Calculated properties

Within rSCAN, Sc2SSe2 in P-6m2, no. 187 (remark: doubtful) is found to have a m_e* of 1.03 m_e. Within DFT (PBE), rocksalt germanium carbide is found to have an electronic density of states near the Fermi level (within about 0.2 eV) of 0.449 states/eV per atom, a ⟨v_F⟩ of 7.013 10⁵ m/s, a G_VRH of 94.02 GPa, an E_VRH of 233.9 GPa, an elastic stiffness constant C11 of 245.6 GPa and an elastic stiffness constant C12 of 105.8 GPa. Within RPBE, Al2PAs in P3m1, no. 156 is found to have a direction-averaged hole mass m_h (harmonic mean) of 0.348 m_e. Within optB88-vdW, Zr8CN7 in C2/m, no. 12 (+3.6% strain along [100], no Poisson relaxation) is found to have an electronic density of states near the Fermi level (within about 0.4 eV) of 0.317 states/eV per atom. Experimentally, FeSO4 (Pnma) has a = 8.704, b = 6.801, c = 4.787 Å (293 K, diffraction, on the paper's own axes). Experimentally, unstrained FeSO4 (phase not stated) has a density of 3.65 g/cm³. iron(II) sulphate in Pnma, no. 62 (uniaxial [001] strain of +1%) was studied in DFT (PBEsol), where its unit-cell parameter a equals 8.658 Å, its lattice parameter b equals 6.661 Å, its lattice constant c equals 4.855 Å, its density equals 3.604 g/cc, its mean NN distance equals 1.569 Å and its smallest first-neighbour distance of sulfur equals 1.474 Å. Within DFT (PBEsol), ZrHfN2 in C2/m, no. 12 is found to have an electronic density of states near the Fermi level (within about 0.2 eV) of 0.314 states/eV per atom. dialuminium titanium pentaoxide in Cmc2_1, no. 36 (uniaxial [010] strain of +1%) was studied in PET-MAD-S 1.6 (machine-learned potential), where its mean atomic volume equals 10 Å³/atom. Measurements on WSe2 (1H monolayer, P63/mmc) find a hole mass of 0.4 m_e (monolayer, doped, scanning SET compressibility). 2H-tungsten(IV) selenide in P6_3/mmc, no. 194 (-3% biaxial strain in (0001), no Poisson relaxation) was studied in rVV10 (remark: doubtful), where its direction-averaged hole mass m_h (harmonic mean) equals 0.585 m_e. Zn4S3Se in P3m1, no. 156 was studied in HSE06@PBE, where its computed band gap E_g equals 2.9 eV. Within optB88-vdW, α-Zr in P63/mmc is found to have an electronic density of states near the Fermi level (within about 0.2 eV) of 1.142 states/eV per atom and a ⟨v_F⟩ of 3.200 10⁵ m/s. ZnBa2N2 in I4/mmm, no. 139 (biaxial ε_∥ = -1%, (100) plane) was studied in DFT (PBEsol), where its m_e* equals 0.84 m_e. Sr2ZrPbO6 in Amm2 was studied in vdW-DF, where its m_e* equals 0.26 m_e. As measured, FeF2 (amorphous) has a saturation moment per atom of 1.3 μB (film, approximate; saturated at high field, below 21 K, magnetization). rutile FeF2 in P42/mnm (+1.12% shear strain between [110] and [001]) was studied in r2SCAN+rVV10, where its magnetization M equals 0.0 μB/atom. Within DFT (PBEsol), CaBaSn2O6 in P4/mmm is found to have a computed smallest valence-to-conduction band gap at the same k-point of 1.980 eV. Within DFT (PBEsol), Fe2LiNaP2 in P4mm, no. 99 is found to have a ΔE_f of -0.6 eV per atom. In experiments on FeCr2S4 (spinel, Fd-3m) at ambient pressure, the saturation moment per atom is 0.214 μB. daubréelite (iron thiochromite) (pressure: 8 GPa) was studied in vdW-DF-cx, where its magnetization M equals 0.3 μB/atom. TiSiC2 in P6_3mc, no. 186 was studied in DFT (LDA), where its computed band gap E_g equals 1.1 eV. Experiment gives Au (Fm-3m) a volume of 16.88 Å³/atom (293 K, diffraction). Within DFT (r2SCAN), gold in Fm-3m, no. 225 is found to have a mean atomic volume of 18 Å³/atom. GaY3C in Pm-3m, no. 221 was studied in DFT (PBEsol), where its ΔE_f equals -0.5 eV per atom. CdIn2SnO6 in P-6m2 was studied in SevenNet-l3i5 (machine-learned potential), where its elastic stiffness constant C44 equals 39.92 GPa, its VRH Poisson's ratio equals 0.388, its longitudinal sound velocity v_l (polycrystalline) equals 4.780 km s⁻¹, its S-wave velocity of the polycrystalline material equals 2.046 km s⁻¹ and its elastic Debye temperature θ_D equals 283.9 K. Al2SeS in P-6m2, no. 187 was studied in MACE-MPA-0+D3(BJ) (machine-learned potential), where its elastic stiffness constant C44 equals 14.17 GPa. Within DFT (r2SCAN), Ti2Si3C5 in R3m, no. 160 (biaxial ε_∥ = -1.2%, (0001) plane) is found to have a unit-cell parameter a of 3.132 Å, a lattice constant c of 39.62 Å, a density of 3.553 g/cc, a mean NN distance of 1.915 Å, a smallest first-neighbour distance of carbon of 1.862 Å and a maximum distance from C to its first-shell neighbors of 2.093 Å. Within revTPSS, CoRu3 in Pmm2, no. 25 is found to have a magnetization M of 0.2 μB/atom. Within PET-OMAD-S (machine-learned potential), V4Si3Ge in Pmmm is found to have a minimum optical phonon frequency ω_min at the Γ point (imaginary modes negative) of -58.32 1/cm.